- alpha-Sn$_2$P$_2$O$_7$ [P2$_1$/c, no. 14], biaxially strained by -1.5% in the (001) plane: DFT-PBEsol average volume per atom 15 Å3/atom; vs lab value: unstrained Sn2P2O7 (P-1): volume 15.01 Å³/atom (93 K, diffraction)
- MnCo$_3$ [P4/mmm, no. 123]: MEAM (force field) average volume per atom 11 Å3/atom
- CrMo$_2$N$_3$ [P$\bar{3}$m1, no. 164]: DFT-PBEsol average volume per atom 9 Å3/atom
- TiV$_4$Mo [F$\bar{4}$3m, no. 216], uniaxial strain ε = +0.8% along [001]: DFT-PBEsol average volume per atom 14 Å3/atom
- stishovite (SiO$_2$): DFT-PBE average volume per atom 8 Å3/atom; vs lab value: volume 7.77 Å³/atom (diffraction)
- LiPtGa$_2$ [Fm$\bar{3}$m, no. 225]: SCAN average volume per atom 14 Å3/atom; vs lab value: volume 13.87 Å³/atom (diffraction)
- TaCu [P4/mmm, no. 123]: PET-OMat-S (machine-learned potential) average volume per atom 15 Å3/atom
- MoSi$_3$C$_4$ [P3m1, no. 156]: DFT (r2SCAN) average volume per atom 11 Å3/atom
- Ga$_3$AlP$_2$As$_2$ [Cm, no. 8]: r2SCAN+D3(BJ) average volume per atom 21 Å3/atom
- W2TeO9 [Cmmm]: PET-OMat-S (machine-learned potential) average volume per atom 15 Å3/atom
- B2 BaS: DFT-PBE average volume per atom 29 Å3/atom; vs lab value: BaS (Fm-3m): volume 32.58 Å³/atom (diffraction)
- Na$_4$MoWO$_8$ [F$\bar{4}$3m, no. 216], uniaxial strain ε = -1.2% along [110]: DFT-PBEsol average volume per atom 13 Å3/atom
- Ta$_2$WTiSi$_4$ [Pmm2, no. 25]: DFT-PBE average volume per atom 16 Å3/atom
- NiBi$_4$ [P4/nbm, no. 125]: DFT-PBEsol average volume per atom 26 Å3/atom
- 2H delafossite CuAlO$_2$: PW91 average volume per atom 10 Å3/atom; vs lab value: volume 9.99 Å³/atom (diffraction)
- Ba3HfSn2O9 [Cmmm]: DFT (r2SCAN) average volume per atom 14 Å3/atom
- K2NiF4-type La$_2$NiO$_4$: SevenNet-l3i5 (machine-learned potential) average volume per atom 14 Å3/atom; vs lab value: volume 13.61 Å³/atom (diffraction)
- PbSi5C6 [P3m1], -1.6% biaxial strain in the (10-10) plane: DFT-PBEsol average volume per atom 11 Å3/atom
- Mo$_4$AlC$_3$ [P6$_3$/mmc, no. 194], uniaxial strain ε = -1.5% along [11$\bar{2}$0]: PET-OMAD-S (machine-learned potential) average volume per atom 12 Å3/atom
- CdSnO$_3$ [R32, no. 155], biaxially strained by +1.5% in the (11$\bar{2}$0) plane: DFT-PBE average volume per atom 14 Å3/atom
- Hf$_3$Zr$_2$N$_5$ [Immm, no. 71], biaxially strained by +1% in the (100) plane: DFT-PBE average volume per atom 12 Å3/atom
- HgZn$_3$S$_4$ [Cm, no. 8]: SevenNet-0 (machine-learned potential) average volume per atom 22 Å3/atom
- Ir$_7$Pt [Cmmm, no. 65], biaxially strained by +2.4% in the (010) plane: vdW-DF-C09 average volume per atom 15 Å3/atom
- Li2CaSrH6 [P4/mmm]: DFT-PBEsol average volume per atom 10 Å3/atom